## BeCd3TeSe3 in R3m
BEEF-vdW results
B<sub>0</sub>: 45 GPa

## cubic MgZrPdAg in F-43m, #216
PET-OMAD-S (machine-learned potential) results
B<sub>0</sub>: 111 GPa

## triclinic Rb<sub>3</sub>GaF<sub>6</sub> in P-1, #2
r²SCAN results
B<sub>0</sub>: 39 GPa

## Mg2CdZnTe4 in Cm
MACE-MPA-0+D3(BJ) (machine-learned potential) results
B<sub>0</sub>: 42 GPa

## Sc3CoAl3Si2 in P-62m
GGA-PBEsol results
B<sub>0</sub>: 115 GPa

## tetragonal ScTiPtGa in P4mm, #99
HSE results
B<sub>0</sub>: 128 GPa

## rhombohedral InSnSb<sub>2</sub> in R-3m, #166
PET-OMat-S (machine-learned potential) results
B<sub>0</sub>: 53 GPa

## Zr6AuP2 in P-62m
GGA-PBEsol results
B<sub>0</sub>: 141 GPa

## tetragonal Mg<sub>2</sub>Rh<sub>4</sub>ZnSi in P4/mmm, #123
GGA-PBEsol results
B<sub>0</sub>: 179 GPa

## ZnC4H4Se2S2 in C2
PET-MAD-S 1.6 (machine-learned potential) results
B<sub>0</sub>: 17 GPa

## tetragonal Tl<sub>3</sub>BiS<sub>4</sub> in I4/mmm, #139
HSE results
B<sub>0</sub>: 48 GPa

## Ti3S3Se2Te in P3m1
r²SCAN+rVV10 results
B<sub>0</sub>: 37 GPa

## tetragonal In<sub>2</sub>GaAsSb<sub>2</sub> in P-4m2, #115
PET-MAD-S 1.6 (machine-learned potential) results
B<sub>0</sub>: 48 GPa

## wolframite InTaO<sub>4</sub> in P2/c, #13
GGA-PBEsol results
B<sub>0</sub>: 181 GPa
observed: bulk modulus = 179 GPa (powder, X-ray diffraction under pressure)

## RhIn2 in Fm-3m
HISS results
B<sub>0</sub>: 112 GPa

## Sr2MoWO8 in I-4
PET-OMat-S (machine-learned potential) results
B<sub>0</sub>: 63 GPa

## trigonal NbPt<sub>2</sub>Se<sub>3</sub>Te<sub>3</sub> in P3m1, #156
rVV10 results
B<sub>0</sub>: 45 GPa

## orthorhombic HfVTi<sub>2</sub>N<sub>4</sub> in Cmmm, #65
PET-OMAD-S (machine-learned potential) results
B<sub>0</sub>: 260 GPa

## rhombohedral LiK<sub>2</sub>BiI<sub>6</sub> in R3, #146
GGA-PBEsol results
B<sub>0</sub>: 15 GPa

## Ta2ZrMoP4 in P3m1
PET-MAD-S 1.6 (machine-learned potential) results
B<sub>0</sub>: 155 GPa

## BaSrLa4Mg2O10 in I422
GGA-PBEsol results
B<sub>0</sub>: 112 GPa

## hexagonal InGaAlN<sub>3</sub> in P6<sub>3</sub>mc, #186
GGA-PBEsol results
B<sub>0</sub>: 169 GPa

## tetragonal Ni<sub>2</sub>AuAg<sub>3</sub> in P4/mmm, #123
HSE results
remark: doubtful
B<sub>0</sub>: 89 GPa

## In3Sn2 in P-3m1
MACE-MPA-0 (machine-learned potential) results
B<sub>0</sub>: 32 GPa

## NaTlCu2Te2 in P-3m1
PET-OMAD-S (machine-learned potential) results
B<sub>0</sub>: 37 GPa

## rhombohedral Cs<sub>2</sub>AuH in R-3m, #166
GGA-PBEsol results
B<sub>0</sub>: 9 GPa

## hexagonal YNbN<sub>2</sub> in P6<sub>3</sub>/mmc, #194
HSE results
B<sub>0</sub>: 257 GPa

## tetragonal Sn<sub>3</sub>Ge<sub>2</sub>Si in I-4m2, #119
GGA-PBEsol results
B<sub>0</sub>: 55 GPa

## SrMg2In in F-43m
GGA-PBEsol results
B<sub>0</sub>: 34 GPa

## monoclinic Ba<sub>2</sub>MgAl<sub>2</sub>As<sub>4</sub> in C2/m, #12
GGA-PBEsol results
B<sub>0</sub>: 49 GPa

## hexagonal Nb<sub>4</sub>Au<sub>3</sub> in P6/mmm, #191
GGA-PBEsol results
B<sub>0</sub>: 201 GPa

## cubic NiAlP in F-43m, #216
AM05 results
B<sub>0</sub>: 149 GPa